How well do first-principles methods describe hexagonal Li3Sb (P63/mmc)?

Lattice constant c. Calculations give 8.32 Å with r2SCAN meta-GGA, 8.325 Å with DFT (PBE), 8.29 Å with HSE06 hybrid DFT and 8.258 Å with DFT (PBEsol). Experiment gives 8.328 Å.

Band gap. Calculations give 0.36 eV with DFT-LDA, 0.93 eV with HSE06 hybrid DFT, 0.82 eV with r2SCAN meta-GGA, 0.50 eV with DFT (PBE), 0.39 eV with DFT (PBEsol), 0.44 eV with LDA (VWN), 1.10 eV with GW (G₀W₀@PBE), 1.64 eV with PBE0, 1.48 eV with GW (G₀W₀@r2SCAN), 1.11 eV with GW (G₀W₀@PBEsol), 1.04 eV with mBJ, 0.33 eV with PBEsol+D3, 0.66 eV with MS2 and 1.31 eV with GLLB-SC. Experiment gives 1.0 eV (hexagonal, n-type photocathode).

Lattice constant a. Calculations give 4.643 Å with DFT (PBEsol), 4.679 Å with DFT (PBE), 4.677 Å with r2SCAN meta-GGA and 4.656 Å with HSE06 hybrid DFT. Measurements give 4.701 Å (α, hexagonal) and 4.708 Å (D0_18).